DFT results

## CaSc$_{2}$Zn$_{9}$ [C2/m], neutral vacancy on the Zn sublattice ($\mathrm{V_{Zn}}$) (site 1 of 4), 36-atom supercell
HSE06 hybrid DFT results
electronic DOS in a window of about ±0.4 eV centered on the Fermi energy: 0.446 states/eV per atom

## ScCuGa$_{2}$ [Cmcm]
r2SCAN meta-GGA results
volume per atom: 16 A^3/atom

## Ba$_{2}$NiO$_{4}$ [I4/mmm], (001) slab, 19.3 Å thick film
r2SCAN meta-GGA results
work function: 3.1 eV

## Mn$_{2}$FeTaO$_{6}$ [R3], substitutional Cr impurity at the Mn site ($\mathrm{Cr_{Mn}}$) (site 1 of 2), 1/8 substitution
DFT (PBEsol) results
energy of substitution: -0.5 eV

## BaCaNi [P2$_{1}$/m]
PET-OMat-S (machine-learned potential) results
lowest optical-branch frequency at the BZ center (negative for an imaginary mode): 48.70 1/cm

## TaIrSi [Pnma], substitutional Zr impurity at the Ta site ($\mathrm{Zr_{Ta}}$), 1/8 substitution
r²SCAN+SOC results
remark: doubtful: it includes the strain energy of another functional's geometry
energy of substitution: -0.9 eV

## Sr$_{8}$Pt$_{4}$Cu$_{12}$PbAs$_{15}$ [I$\bar{4}$m2]
rev-vdW-DF2 results
electronic DOS in a window of about ±0.4 eV centered on the Fermi energy: 0.376 states/eV per atom

## Mn$_{2}$ZnC [P6$_{3}$/mmc], neutral Mn antisite on the Zn site ($\mathrm{Mn_{Zn}}$), 32-atom supercell
r2SCAN meta-GGA results
mean radial displacement of the defect's first coordination shell (positive outward): 0.014 angstrom
greatest distance moved by any host atom: 0.054 angstrom

## Fe$_{4}$RhPt [F$\bar{4}$3m], neutral Rh antisite on the Pt site ($\mathrm{Rh_{Pt}}$), 24-atom supercell
revTPSS results
electronic DOS in a window of about ±0.4 eV centered on the Fermi energy: 1.101 states/eV per atom
degree of spin polarisation around E$_{F}$: 11.13 %
net spin magnetization integrated over the cell: 45.83 μB
highest spin moment of any atom: 2.527 μB

## ScTiCu4Al2 [P4/mmm], neutral Cu-on-Al antisite (8-fold site), 32-atom cell, from the pure elements
OFR2 results
remark: doubtful: it includes the strain energy of another functional's geometry
formation energy: 1.0 eV

## AgFeS2 [I-42d], Pb substituting for Ag, 1 in 16
TM results
remark: doubtful: the moment doesn't fit the electron count, so bands are partly filled on this k-mesh
calculated widest gap in the density of states around E$_{F}$: 0.331 eV
calculated highest occupied to lowest unoccupied eigenvalue gap: 0.000 eV
expt.: AgFeS2 (I-42d): band gap 0.88 eV (nanostructure, optical measurements on nanowire ensembles)

## MgOsO$_{4}$, (010) film, ~13 Å thick ({110} of the parent tetragonal lattice), outermost O replaced by Se
HSE06 hybrid DFT results
electronic DOS in a window of about ±0.2 eV centered on the Fermi energy: 0.064 states/eV per atom
degree of spin polarisation around E$_{F}$: 42.56 %

## double perovskite La$_{2}$ZnTiO$_{6}$, substitutional Hf impurity at the La site ($\mathrm{Hf_{La}}$), 1/8 substitution
r2SCAN meta-GGA results
remark: doubtful: two programs disagree under PBEsol
energy of substitution: 2.2 eV

## CdTe [Pnma], (110) surface, 7.9 Å film
DFT (PBEsol) results
specific surface energy: 0.2 J m-2

## La$_{2}$Pt$_{3}$InGa$_{4}$ [P$\bar{4}$m2]
r²SCAN+SOC results
electronic DOS in a window of about ±0.4 eV centered on the Fermi energy: 0.522 states/eV per atom

## CrPt$_{6}$Au [P4/mmm], neutral vacancy on the Cr sublattice ($\mathrm{V_{Cr}}$), 32-atom supercell
r²SCAN+rVV10 results
remark: doubtful
net spin magnetization integrated over the cell: 8.362 μB

## HfZr$_{2}$N [Cmc2$_{1}$], (100) slab, 8.0 Å thick film
r2SCAN meta-GGA results
electronic DOS in a window of about ±0.2 eV centered on the Fermi energy: 0.774 states/eV per atom

## MgPb$_{2}$S$_{3}$ [P$\bar{3}$m1]
PET-MAD-S 1.6 (machine-learned potential) results
heat of formation: -1.0 eV atom⁻¹

## Mg$_{4}$IrPtIn$_{2}$ [P$\bar{6}$m2], (11$\bar{2}$0) slab, 11.5 Å thick film
r²SCAN+SOC results
calculated band-gap energy: 0.0 eV

## Ni$_{3}$Cu$_{5}$In$_{4}$ [P$\bar{3}$m1]
r²SCAN+rVV10 results
heat of formation: 0.0 eV atom⁻¹

## Hf$_{2}$V$_{3}$Pt [R$\bar{3}$m], neutral Pt antisite on the vanadium site ($\mathrm{Pt_{V}}$), 24-atom supercell
r2SCAN meta-GGA results
mean radial displacement of the defect's first coordination shell (positive outward): 0.053 angstrom
greatest distance moved by any host atom: 0.078 angstrom

## Heusler FeCo2Ge [Fm-3m], Ag substituting for Fe, 1 in 8
r2SCAN meta-GGA results
energy of substitution: 2.1 eV

## HfRhNi$_{2}$ [P4/mmm], neutral vacancy on the Hf sublattice ($\mathrm{V_{Hf}}$), 32-atom supercell
optPBE-vdW results
electronic DOS in a window of about ±0.4 eV centered on the Fermi energy: 1.057 states/eV per atom
degree of spin polarisation around E$_{F}$: -14.86 %
net spin magnetization integrated over the cell: 4.109 μB
highest spin moment of any atom: 0.287 μB

## CsAu$_{2}$F$_{7}$ [C2/c], (001) slab, 9.4 Å thick film
HSE06 hybrid DFT results
valence band maximum below the vacuum level: 9.2 eV